First-principles data

compound & symmetry & case & lab value & theory & result \\
\hline
triclinic WPtO$_4$ & P-1 & - & - & r2SCAN+U & shear modulus 51 GPa; E 134 GPa \\
Sc$_2$ZnO$_4$ spinel & - & N$_\text{O}$ defect & - & r2SCAN, against HSE06's band edges & depth of the donor charge transition level from the CBM 3.39 eV; acceptor level above the VBM 2.07 eV; distance of the deepest charge transition level from the closer band edge 2.07 eV \\
B2SeS & P3m1 & - & - & optB86b-vdW & atomic volume 15 Å³ per atom \\
monoclinic NiAg$_2$O$_2$ & C2/m & - & - & DFT-r2SCAN & formation energy from the elements -0.6 eV atom⁻¹ \\
tetragonal U$_2$KS$_2$F$_4$ & I4/mmm & - & - & DFT-r2SCAN & formation energy from the elements -3.1 eV atom⁻¹ \\
monoclinic Ni$_{15}$Mg$_8$AgO$_{24}$ & Cm & - & - & r2SCAN+U & shear modulus 90 GPa; E 234 GPa \\
tetragonal PtPd$_6$AgS$_8$ & P-4 & - & - & OFR2 & formation energy from the elements -0.4 eV atom⁻¹ \\
α′-Ga$_2$S$_3$ & Cc & - & bulk modulus 47 GPa (powder, high-pressure X-ray diffraction) & r2SCAN+rVV10 & bulk elastic modulus 42 GPa \\
rhombohedral SnAlNaP$_2$ & R3m & - & - & r2SCAN+rVV10 & formation energy ΔE$_{cp}$ relative to the most competing phases 18 meV/atom \\
Ba2FeO4 & I4/mmm & - & - & DFT-r2SCAN & shear modulus 47 GPa; E 123 GPa \\
rhombohedral TaTe$_2$ & R-3c & - & TaTe2 (C2/m): volume 26.32 Å³/atom (diffraction) & optB86b-vdW & atomic volume 28 Å³ per atom \\
Mn$_2$GeTe$_4$ olivine & - & (101) slab & - & r2SCAN+rVV10 & vacuum work function 5.0 eV \\